Zn₅Ti (P2/m) by SOGGA -> volume 14.1 Å³/atom
AgBaO₂ (Cmmm) by MACE-MPA-0 (machine-learned potential) -> volume 17.6 Å³/atom
Pb₃Ge₂Sn (Imm2) by HISS -> volume 33.1 Å³/atom
Zr3Ru (Immm) by HSE06 -> volume 20.1 Å³/atom
CdLiAs (P6₃mc) by r²SCAN -> volume 20.6 Å³/atom
Hf2CrIn (P4/mmm), +1.6% uniaxial strain along [100] by HSE03+SOC -> volume 19.2 Å³/atom
21R-SiC, uniaxial [1-100] strain of +3.6% by PET-OMAD-S+D3(BJ) (machine-learned potential) -> volume 10.4 Å³/atom [observed: unstrained SiC (P3m1): volume = 10.34 Å³/atom (diffraction)]
Mg₃Cd₃Se₅Te (P3m1) by CAM-B3LYP -> volume 28.7 Å³/atom
Ti₂GeO (R3m) by r2SCAN+D3(BJ) -> volume 12.5 Å³/atom
TiCu₂Au₂S₄ (I-42m) by PET-MAD-S 1.6 (machine-learned potential) -> volume 19.4 Å³/atom
Al₂Pt₂Ir (P-3m1), external pressure of 5 GPa by vdW-DF3-opt1 -> volume 14.9 Å³/atom
VTaNb₂C₂ (Cm) by PBEsol -> volume 13.0 Å³/atom